First-principles data

Mg4AuCu3 (P4/mmm) by PBEsol → density of states within about 0.2 eV of the Fermi level 0.290 states/eV per atom, shear modulus (Hill average) 27.26 GPa, Young's modulus (Hill average) 73.52 GPa, elastic constant C11 144.9 GPa, elastic constant C12 19.66 GPa, elastic constant C13 78.65 GPa
Y₃As₂Bi (P-3m1, No. 164) by r²SCAN+D3(BJ)-ATM → volume 26.5 Å³/atom
BaCu4P2 (Cmmm) by MACE-MPA-0 (machine-learned potential) → bulk modulus 64 GPa
TiTa₂B₄ (Immm, No. 71) by HSE06 → density of states within about 0.2 eV of the Fermi level 0.146 states/eV per atom
YHBrI (P6₃mc, No. 186) by r²SCAN+D3(BJ) → mean electron mass 0.92 m_e
CoInSn₄ (P4/mmm, No. 123), with the lattice vectors of CoAuSn₄ by r2SCAN (remark: doubtful) → density of states within about 0.2 eV of the Fermi level 0.491 states/eV per atom
NaSc2BiO6 (R3), at 4 GPa by HSE06 (remark: without LO-TO splitting) → top optical phonon 685 cm-1
CaMo₂O₄ (I4₁/amd, No. 141) by PBEsol → bulk modulus 157 GPa
TiRhAs (F-43m, No. 216), uniaxial strain ε = +1% along [111] by MACE-MPA-0 (machine-learned potential) → volume 17.3 Å³/atom; vs experiment: unstrained TiRhAs (Pnma): volume 14.88 Å³/atom (diffraction)
Y₄P₃Se (I4/mmm, No. 139) by WC → calculated band gap 0.00 eV
TiAg (Pmma, No. 51), -2.4% equibiaxial strain in (010) by EAM (force field) → volume 17.4 Å³/atom; vs experiment: unstrained TiAg (P4/mmm): volume 17.17 Å³/atom (diffraction)
Ga₅AlP₆ (P31m, No. 157), with the lattice vectors of Ga₅AlAs₆ by HSEsol → calculated smallest direct gap 1.758 eV